How well do first-principles methods describe NaZn2(SeO3)2(OH) (Pnma)?

### Volume
| source | value | notes |
|---|---|---|
| r²SCAN | 12.89 Å³/atom | calculated |
| measured | 12.97 Å³/atom | 298 K, diffraction |